Computed values

[PBEsol] yttrium aluminum silicide Y2AlSi2 (space group No. 71), (100)-oriented surface, 6.1-Å-thick slab: average nearest-neighbor distance ⟨dNN⟩ = 2.666 angstrom, film thickness (nucleus to nucleus) = 4.091 angstrom, minimum nearest-neighbour distance = 2.400 angstrom
[PBE] gamma-Ba4Ta2O9 (space group No. 176) (remark: doubtful: it includes the strain energy of another functional's geometry): E_form = -3.00 eV per atom
[LDA] gallium aluminum phosphide Ga3AlP4 (space group No. 115), antimony substitutional on phosphorus (Sb_P) (next to 4 Ga), site fraction 1/16 (remark: doubtful: it includes the strain energy of another functional's geometry): substitution energy E_sub = 0.93 eV
[PET-OMat-S+D3(BJ) (machine-learned potential)] scandium indium nitride Sc7InN8 (space group No. 12), neutral nitrogen monovacancy (V_N) (site 3 of 3), 32-site supercell, all Δμ = 0 relative to the elemental phases: E_form = 3.12 eV
[PET-MAD-S 1.6 (machine-learned potential)] Ti2Pt2GeSi (11-20) surface (space group No. 160), 8.3-Å-thick slab: γ_surf = 2.12 J m⁻²
[PBE0@PBE] tin disulfide (001) surface (space group No. 227), 13.2-Å-thick slab: computed direct gap Eg,dir = 2.413 eV; vs measured: bulk SnS2 (CdI2 type (C6), P-3m1): smallest direct gap = 2.88 eV (direct transition, optical absorption)
[PBEsol] TaSiAs (space group No. 129), neutral arsenic-on-silicon antisite (As_Si), calculated in a cell of 24 atoms: average nearest-neighbor outward relaxation at the defect site = 0.030 angstrom, maximum atomic displacement in the host lattice = 0.054 angstrom
[PBE0@PBE] yttrium gallium aluminum nitride YGaAl4N6 (space group No. 8): computed widest band gap in the vicinity of the Fermi level = 4.726 eV, computed HOMO-LUMO gap = 4.726 eV
[AM05] CoNiBr4 (space group C2/m), sheet, 2 layers: net spin moment = 0.83 μB per atom
[LDA (VWN)] zirconium titanium silicide ZrTiSi4 (space group No. 59), (010)-oriented surface, 7.2-Å-thick slab (remark: doubtful): DOS within ~0.2 eV of EF = 0.363 states/eV per atom
[MACE-MPA-0 (machine-learned potential)] Hg2ZnS2Se (11-20) surface (space group No. 156), 4.2-Å-thick slab: γ_surf = 0.10 J m⁻²
[LDA+U] hafnium titanate (001) surface (space group No. 4), 5.1-Å-thick slab: ionization potential (IP) = 4.95 eV
[EAM (force field)] iron (space group No. 225): mean atomic volume = 11.9 Å³ per atom; vs measured: Fe (Im-3m): volume = 11.70 Å³/atom (8 K, diffraction)
[PET-OMat-S (machine-learned potential)] C40 CrSi2 (space group P6222), (0001) surface, 8.5 Å film: γ_surf = 1.68 J m⁻²
[r2SCAN] intermetallic Pt2CuAl6 (space group No. 164), germanium substitutional on aluminum (Ge_Al) (next to 6 Al and 4 Pt), 4.17% Ge doping: lattice parameter a = 4.119 angstrom, unit cell dimension c = 10.23 angstrom, doped-site bond distance d_avg, averaged over the 10 nearest neighbours = 2.791 angstrom, relative change in mean atomic volume = 0.071 %
[LAK] zirconium titanium nitride ZrTiN2 (space group No. 166), neutral nitrogen monovacancy (V_N), calculated in a cell of 28 atoms: DOS within ~0.4 eV of EF = 0.399 states/eV per atom